[DFT-PBE] CoNiSi₂ (010) [Pmc2₁], 23.0 Å thick film: vacuum work function = 3.89 eV
[DFT-PBE] α-PbF2 [Pnma]: mean atomic volume = 16.9 A^3/atom [expt.: volume 16.01 Å³/atom (diffraction)]